When FeO (space group P6₃/mmc) (moments aligned in the same direction) is calculated with MS-PBEl, the average DOS within approximately ±0.4 eV of the Fermi level is 0.608 states/eV per atom, the degree of spin polarisation around E_F is -96.86 % and the highest spin magnetic moment among all atomic sites is 3.674 Bohr magnetons. When FeO (Fm-3m) is measured, the ordered moment is 4.03 μB (for Fe, for the composition Fe₀.₉₉O, at 8 K, by neutron diffraction, on a powder). We ran GGA-PBEsol on Al₆Ag₅ (space group Immm) (under 4.5 GPa) and found that its average DOS within approximately ±0.4 eV of the Fermi level is 0.307 states/eV per atom. We ran WC on Ni₅Co₃B₈ (space group Cm) (remark: doubtful: the average over energy may be far from the value at the Fermi level itself, and can even change the other way) and found that its average DOS within approximately ±0.4 eV of the Fermi level is 0.492 states/eV per atom. When Mo₂TiS₈ (space group C2/m) (in the unit cell of ZrMo₂S₈) is calculated with HSE, the average DOS within approximately ±0.4 eV of the Fermi level is 0.104 states/eV per atom. We ran r²SCAN on PtNiTa (space group C2/m) (under 4.5 GPa) (remark: doubtful: the average over energy may be far from the value at the Fermi level itself, and can even change the other way) and found that its average DOS within approximately ±0.4 eV of the Fermi level is 0.410 states/eV per atom. We ran MS-PBEl on TiMoTaC3 (space group C2/c) and found that its average DOS within approximately ±0.4 eV of the Fermi level is 0.380 states/eV per atom. We ran SCAN on MoTiSiC₃ (space group P3m1) and found that its average DOS within approximately ±0.4 eV of the Fermi level is 0.207 states/eV per atom. We ran SCAN+rVV10 on Al₃NiRhPt (space group P4mm) and found that its average DOS within approximately ±0.4 eV of the Fermi level is 0.379 states/eV per atom.